DFT results

Calculations on rock-salt AgBr (Fm3̄m) with DFT (LDA) yield a volume per atom of 22 Å3/atom. When it is measured, the volume is 24.07 Å³/atom (diffraction).